Simulation summary

Crystal & Space group & Case & Functional & Average volume per atom [Å3/atom] & expt. \\
\hline
In$_6$N$_3$S$_2$O & C2/m & - & vdW-DF3-opt2 & 16 & - \\
IrIn & Pm-3m & - & DFT-PBEsol & 17 & - \\
Al$_2$Ga$_5$SbAs$_6$ & R3m & ε_[11$\bar{2}$0] = +3%, uniaxial & hybrid DFT (HSE06) & 24 & - \\
KAuO2 & Cmcm & -1.5% biaxial strain in the (001) plane & PET-OMAD-S (machine-learned potential) & 19 & unstrained KAuO2 (Pmmm): volume = 15.75 Å³/atom (diffraction) \\